DFT results

Compound	Symmetry	Case	Functional	Result	experimental value
B2 ruthenium aluminide	Pm3̄m, No. 221	-	vdW-DF-cx	volume per atom 13 A^3/atom	volume = 13.39 Å³/atom (diffraction)
AuCu3-type TmPt₃	-	-	B3LYP	cell length a 4.126 angstrom	a = 4.04 Å (X-ray powder diffraction)
wurtzite magnesium telluride	-	structure from r2SCAN with the rVV10 vdW correction	HSE06	calculated bandgap energy 3.3 eV	band gap = 3.49 eV (β, wurtzite, direct)
MAX-phase V₂GeC	-	-	PBE	cell length a 3.003 angstrom; cell parameter along the c axis 12.213 angstrom	a = 2.999, c = 12.242 Å (293 K, powder XRD)
orthorhombic barium bromide	Pnma, No. 62	-	PBE	cell parameter along the c axis 10.053 angstrom	a = 8.276, b = 4.956, c = 9.919 Å (diffraction, on the paper's own axes)
spinel mercury chromium selenide	-	-	PBE0	calculated bandgap energy 1.1 eV	optical gap = 0.84 eV (spinel, 298 K)
CdI2-type VCl2	P-3m1	-	PBEsol	formation energy from the elements -1.2 eV atom⁻¹	formation enthalpy = -108 kcal/mol (298 K)
rock-salt barium sulphide	-	-	vdW-DF2	G_iso 24.2 GPa; Young's modulus of a randomly oriented polycrystal 60.6 GPa; Poisson's ratio (polycrystalline average) 0.250; stiffness matrix element C11 88.6 GPa; stiffness matrix element C12 16.2 GPa; stiffness matrix element C13 16.2 GPa	-